First-principles data

Compound, Symmetry, System, experimental value, Method, Remark, Result
lonsdaleite (C), P63/mmc, -, volume 5.56 Å³/atom (diffraction), TPSS, -, atomic volume 6 Å3/atom
Au3VSe4, P-43m, -, -, HSE06, without LO-TO splitting, highest Γ-point phonon frequency 298 cm⁻¹
TlCuHfSe3, Cmcm, -, -, r2SCAN, -, atomic volume 24 Å3/atom
Li2SiTe3, Cc, -, -, r2SCAN, -, atomic volume 30 Å3/atom
Mg4STe3, Cm, (001) plane strained biaxially by +2%, -, PBEsol+D3(BJ), -, ΔE vs. the undeformed cell 2.942 meV per atom; average of the two in-plane principal stresses (tension taken as positive) 0.804 GPa
Na3Sr3AsSb2, P-62m, at 6 GPa, -, DSH, -, computed bandgap energy 1.9 eV
Pb4SSe3, P4/mmm, -, -, LDA, -, atomic volume 27 Å3/atom
BaSrTa2O6, P4/mmm, -, -, r2SCAN+rVV10, -, heat of formation -3.2 eV/atom